CsAs4N3O6 (space group P6/mmm, No. 191) (+3.6% [1-100]/[11-20] shear strain) was studied in GAM, where its electron effective mass equals 0.46 mₑ. Within PBEsol, B2S3 (space group P3121, No. 152) is found to have a volume per atom of 17.4 Å³ per atom. As measured, B2S3 (P21/c) has a volume of 20.04 Å³/atom (diffraction). silver mercury indium telluride (AgHgInTe3) (space group Cc, No. 9) was studied in PET-OMat-S (machine-learned potential), where its ΔE_f equals -0.25 eV per atom. Within PBEsol, Ta2CrAg (space group P4/mmm) is found to have a DOS near E_F (about ±0.2 eV) of 0.892 states/eV per atom and an average band velocity magnitude at E_F of 2.831 10⁵ m/s. Within r2SCAN, niobium sulfide (Nb2S5) (space group Pnma, No. 62) is found to have a 50th-percentile optical transition energy of 3.170 eV. barium zirconium fluoride (BaZrF6) (space group Fm-3m, No. 225) was studied in HSE06, where its strong optical absorption onset E_onset at 10 μm⁻¹ equals 9.704 eV, its spectral reflectance at 589 nm equals 2.089 %, its refractive index at 589 nm equals 1.338, its extinction coefficient κ (λ = 589 nm) equals 0.000, its refractive index at 193 nm equals 1.411 and its extinction coefficient κ (λ = 193 nm) equals 0.000. calcium gold mercury antimonide (Ca3Au2Hg2Sb4) (space group P-3m1, No. 164) was studied in MACE-MPA-0 (machine-learned potential), where its G_Hill equals 7.57 GPa, its polycrystalline Young's modulus (Hill) equals 21.44 GPa, its elastic constant C11 equals 82.89 GPa, its elastic constant C12 equals 46.79 GPa, its elastic constant C13 equals 22.79 GPa and its elastic constant C33 equals 52.41 GPa. Within LDA, rubidium telluride (RbTe) (space group Pbam, No. 55) (uniaxial strain ∥ [100]: +0.8%) is found to have a m_h* (harmonic average over directions) of 0.548 mₑ, an E(ε) − E(0) of 0.156 meV/atom and a σ_uniaxial (tensile > 0) of 0.176 GPa. Within PBEsol, GaAl4BSb6 (space group P3m1) is found to have a K_0 of 57 GPa. Ta4MgC2As (space group P-6m2) was studied in PET-OMat-S (machine-learned potential), where its elastic constant C44 equals 84.99 GPa, its ν_H equals 0.230, its longitudinal acoustic velocity (polycrystalline average) equals 4.771 km s⁻¹, its isotropic aggregate V_S equals 2.825 km s⁻¹ and its Debye temperature (elastic) equals 375.1 K. sodium gold zirconium telluride (NaAu3ZrTe4) (space group P-42m, No. 111) was studied in PBEsol, where its electron effective mass equals 0.26 mₑ. TiMo4 (space group C2/m) (+1% biaxial strain in the (010) plane) was studied in r2SCAN, where its longest Ti–neighbour distance in the first coordination sphere equals 2.804 Å and its lattice strain Δd/d_0 of the (010) planes equals -0.960 %. Within HSE12s, TiBa2GeO6 (space group P4/mmm, No. 123) is found to have a calculated E_gap of 3.90 eV. lead rhodium fluoride (PbRhF6) (space group R-3m, No. 166) was studied in TM, where its net magnetic moment μ equals 0.12 Bohr magnetons per atom. LaIrPd (space group Imma) was studied in r2SCAN, where its density equals 12.53 g/cm^3, its mean nearest-neighbour distance equals 2.885 Å, its cell length a equals 5.438 Å, its b-axis length equals 5.473 Å, its unit-cell parameter c equals 7.797 Å and its mean distance between the palladium site and the 6 closest atoms equals 2.734 Å. strontium bismuth niobium oxide (Sr2BiNbO6) (space group C2/m, No. 12) was studied in r2SCAN, where its volume per atom equals 14.8 Å³ per atom. Within PBEsol, lithium silver bismuth selenide (LiAgBi2Se4) (space group P2/m, No. 10) is found to have a volume per atom of 23.7 Å³ per atom. W4VS6Se4 (space group P3m1, No. 156) was studied in rVV10, where its ΔE_f equals -0.54 eV per atom. Within PBEsol+DMFT, MgCoAu2B (space group P4/mmm) (on the lattice of MgCoCu2B) is found to have a largest screened d-shell local moment in the paramagnetic phase of 0.372 μ_B, a largest unscreened (instantaneous) d-shell local moment of 1.338 μ_B and a quasiparticle mass enhancement of 1.511. potassium indium sulfide (KInS2) (space group Pna21, No. 33) (biaxially strained by +2% in the (100) plane) was studied in revPBE0, where its calculated E_gap equals 3.78 eV. Within PBEsol, zircon-type VScO4 (uniaxial strain ∥ [001]: -2.4%) is found to have a calculated direct gap E_g,dir of 2.662 eV. In the lab, unstrained VScO4 (I41/amd) shows an optical gap of 3.49 eV (77 K, lowest band of the luminescence excitation spectrum). iridium tin selenide (IrSnSe4) (space group P2/m, No. 10) was studied in r2SCAN+D3(BJ), where its mean distance between the selenium site and the 3 closest atoms equals 2.605 Å. Within M06-2X, Ag2SiS3 (space group P21/c, No. 14) is found to have a calculated direct gap E_g,dir of 5.463 eV. calcium chromium sulfide (CaCr2S4) (space group P2/m, No. 10) (parallel spins) was studied in TASK, where its maximum local spin moment equals 3.029 μ_B. Within MS2, D019 SnV3 is found to have a calculated E_gap of 0.00 eV. In experiments on SnV3 (A15, Pm-3n), the band gap is 0 eV (a metal, no gap). Within PET-OMat-S (machine-learned potential), vanadium nickel silicide (VNi2Si3) (space group R3m, No. 160) is found to have a ΔE_f of -0.34 eV per atom. the Fe-Co-Pt-Ni compound FeCoPtNi5 (space group Pmm2, No. 25) was studied in EAM (force field) (remark: without LO-TO splitting), where its ω_max(Γ) equals 308 1/cm. Within HISS, a sheet of WMoS3Se (+2% uniaxial strain in its plane, at right angles to a shortest lattice vector, other dimensions held) is found to have an electron effective mass of 0.30 mₑ. the Ta-Nb-W compound TaNbW2 (space group Pmmm, No. 47) (biaxially strained by +1.5% in the (001) plane) was studied in r2SCAN, where its longest W–neighbour distance in the first coordination sphere equals 2.831 Å and its lattice strain Δd/d_0 of the (001) planes equals -1.862 %. Within PET-MAD-S 1.6+D3(BJ) (machine-learned potential), C2H5F6N2As (space group P21/c, No. 14) (remark: without LO-TO splitting) is found to have an ω_max(Γ) of 3413 1/cm. Within r2SCAN, Sr3AsClBr2 (space group P4/mmm, No. 123) (biaxially strained by -1% in the (001) plane) is found to have a volume per atom of 33.5 Å³ per atom. CAl4Cl6O (space group R3m, No. 160) (0.5 GPa) was studied in HSE06+D3, where its volume per atom equals 26.1 Å³ per atom.